BiInSe₃ (R3m, rhombohedral), 2D slab, 1L by HSE06@PBE (remark: doubtful) => electron affinity (EA) 4.4 eV
Ag2PdO2 (Immm) by DFT (PBE) => volume 14 Å³/atom [lab value: volume = 13.56 Å³/atom (diffraction)]
Pb₃S₂Se (I4/mmm, tetragonal) by DFT (PBE) => volume 28 Å³/atom
GaSb (110) surface, 8.8 Å slab by DFT (PBE) => surface energy 0.4 J/m^2
Al₃InAsSb₃ (11-20) surface (R3m, rhombohedral), 4.3 Å slab by r2SCAN meta-GGA => electron affinity (EA) 3.4 eV
CdHgTe2 (P3m1), (11-20) surface, 11.7 Å film by DFT (PBE) => VBM depth below vacuum 5.2 eV
FeCo₃B₂ (Fmm2, orthorhombic) by DFT (PBE) => cell length a 4.220 Å, cell parameter along the b axis 7.142 Å, cell length c 7.022 Å, density 7.980 g/cm^3, mean nearest-neighbour (NN) spacing 2.129 Å, separation of the closest pair of atoms 2.110 Å
Ti₂SiGe (C2/m, monoclinic), neutral antisite Ti on the Ge sublattice (Ti_Ge), 32-site supercell by DFT (PBE) => average displacement of first-nearest-neighbor atoms away from the defect site -0.049 Å, maximum host-atom displacement Δr_max 0.296 Å
NbWSi4 (C2/m), (100) surface, 12.1 Å film by DFT (PBE) => mean nearest-neighbour (NN) spacing 2.583 Å, separation of the film's two opposite outermost atomic planes 10.44 Å, separation of the closest pair of atoms 2.534 Å
cubic SrZrO₃ by RPBE => calculated VBM–CBM gap 3.4 eV
Mn₃Co₂Ni₇ (P2/m, monoclinic) by DFT (PBEsol) => ΔEf 0.0 eV/atom
InGaAlAs₃ (P3m1, trigonal) by PET-OMat-S (machine-learned potential) => volume 26 Å³/atom
SnGe₂ (010) surface (Imm2, orthorhombic), 12.8-Å-thick slab passivated with hydrogen by DFT (PBE) (remark: doubtful: the gap is so narrow that the bands may be crossed or inverted) => calculated VBM–CBM gap 0.1 eV
Sn₃Se₂Te (11-20) surface (P-3m1, trigonal), 8.7 Å slab by DFT (PBE) => VBM depth below vacuum 4.6 eV
Cu₂ZnGeSe₄ (I-4, tetragonal), Mn substituting for Cu (Mn_Cu) (site 1 of 2), 25% Mn substitution by HSEsol (remark: doubtful: the moment doesn't fit the electron count, so bands are partly filled on this k-mesh) => calculated maximum gap around the Fermi energy 0.294 eV, calculated E_LUMO − E_HOMO 0.000 eV, cell spin magnetic moment 4.332 μ_B, maximum local spin moment 4.065 μ_B [lab value: undoped Cu2ZnGeSe4 (I-4): band gap = 1.38 eV (powder, diffuse reflectance)]
SmMn2Si2 (I4/mmm), Sb substituting for Si, 1 in 10 by MACE-MPA-0 (machine-learned potential) => substitution energy E_sub 1.0 eV
In₂GaP₂As (010) surface (Imm2, orthorhombic), 6.1 Å slab by DFT (PBE) => calculated minimum direct band gap 0.892 eV
TlGaSSe (P3m1, trigonal), Sb substituting for Se (Sb_Se) (next to 3 Ga), 1/8 substitution by MACE-MPA-0+D3(BJ) (machine-learned potential) => substitution energy E_sub 1.4 eV
B2 CoGa (110) surface, 8.1 Å slab by DFT (PBE) => calculated VBM–CBM gap 0.0 eV
CoPt₂Ni₃ (100) surface (C2/m, monoclinic), 6.4 Å slab by DFT (PBE) => electron work function 5.1 eV
beta-Ge₃N₄ (0001) surface, 6.2 Å slab by HSE06@PBE => VBM depth below vacuum 7.0 eV
Ga6SbBi5 (Pmm2) by DFT (PBEsol) => density of states N(E) averaged over approximately EF ± 0.4 eV 0.102 states/eV per atom
RhCuAl₄ (I422, tetragonal), neutral antisite Al on the Cu sublattice (Al_Cu), 24-site supercell by DFT (PBEsol) => density of states N(E) averaged over approximately EF ± 0.4 eV 0.426 states/eV per atom
Sn₂SeTe (C2/m, monoclinic) by DFT (PBEsol) => volume 29 Å³/atom